DFT results

DFT-PBE run on ZrNI (space group P-1) finished: E_f = -1.4 eV/atom
DFT-r2SCAN run on Ti2Tl2C (titanium thallium carbide) (space group P63/mmc) finished: E_f = -0.5 eV/atom
DFT-HSE06 run on CrO (space group P42/mmc) finished: E_f = -2.0 eV/atom
r2SCAN+rVV10 run on CsSr2Cl5 (cesium strontium chloride) (space group I-4m2) finished: E_f = -2.6 eV/atom
DFT-r2SCAN run on TiMnGa (space group P-62m) finished: E_f = -0.4 eV/atom
PBE+U run on CsFeO2 (cesium iron oxide) (space group P41212) finished: E_f = -1.8 eV/atom
DFT-HSE06 run on ferroelectric LiTaO3 (space group R3c) finished: E_f = -2.8 eV/atom; vs observed: formation enthalpy = -1419.2 kJ/mol (hexagonal, 298 K)
DFT-HSE06 run on FePdOCl3 (space group P21/m) finished: E_f = -1.1 eV/atom
DFT-PBE run on intermetallic BaPd (space group Pm-3m) finished: E_f = -0.5 eV/atom
DFT-r2SCAN run on CeFe5Rh10 (space group I4/mmm) finished: E_f = -0.2 eV/atom
r2SCAN+U run on KFe3O6·2H2O (space group P1) finished: E_f = -1.3 eV/atom
DFT-r2SCAN run on LiAgF4 (space group P21/c) finished: E_f = -1.9 eV/atom
DFT-r2SCAN run on Be2PtS3 (beryllium platinum sulfide) (space group P42/mmc) finished: E_f = -1.0 eV/atom
r2SCAN+rVV10 run on Cs4CrP3 (cesium chromium phosphide) (space group I4/m) finished: E_f = -0.5 eV/atom
DFT-r2SCAN run on RbPO3 (space group Cmcm) finished: E_f = -2.4 eV/atom; vs observed: RbPO3 (P21/c): formation enthalpy = -1237 kJ/mol (298.15 K, National Bureau of Standards evaluation of decomposition pressures)
DFT-HSE06 run on Tl2HfO2F2 (space group I4/mmm) finished: E_f = -2.5 eV/atom
DFT-r2SCAN run on intermetallic La7Rh3 (space group P63mc) finished: E_f = -0.6 eV/atom
DFT-r2SCAN run on CsAg3S2 (space group P-3m1) finished: E_f = -0.5 eV/atom
DFT-r2SCAN run on Co3MnN4 (cobalt manganese nitride) (space group I-42m) finished: E_f = 0.0 eV/atom
r2SCAN+rVV10 run on CsCrF4 (cesium chromium fluoride) (space group P-62m) finished: E_f = -3.2 eV/atom
DFT-PBE run on LaCrAs2 (lanthanum chromium arsenide) (space group P4/nmm) finished: E_f = -0.8 eV/atom
DFT-r2SCAN run on GdFe3NiB4 (space group Pmn21) finished: E_f = -0.3 eV/atom
DFT-PBE run on Rb3VS4 (space group I-43m) finished: E_f = -1.1 eV/atom
r2SCAN+D4 run on LaAu3S3 (space group P6322), no spin finished: E_f = -0.8 eV/atom
r2SCAN+D4 run on WSeBr (space group F-43m) finished: E_f = -0.5 eV/atom
r2SCAN+D4 run on (AsCl3)(BrCl) (space group P1) finished: E_f = -0.6 eV/atom
DFT-r2SCAN run on Ba2Fe2O5 (barium iron oxide) (space group P21) finished: E_f = -2.3 eV/atom
r2SCAN+U run on La2NiVO6 (lanthanum nickel vanadium oxide) (space group P21/c) finished: E_f = -3.0 eV/atom
DFT-HSE06 run on NaLaS2 (sodium lanthanum sulfide) (space group Cmmm) finished: E_f = -2.0 eV/atom
DFT-r2SCAN run on PdNbS2 (space group P63/mmc) finished: E_f = -0.9 eV/atom
DFT-r2SCAN run on LiMo2S4F (space group R-3m) finished: E_f = -1.5 eV/atom
r2SCAN+rVV10 run on RbBrF2 (space group I4/mcm) finished: E_f = -1.8 eV/atom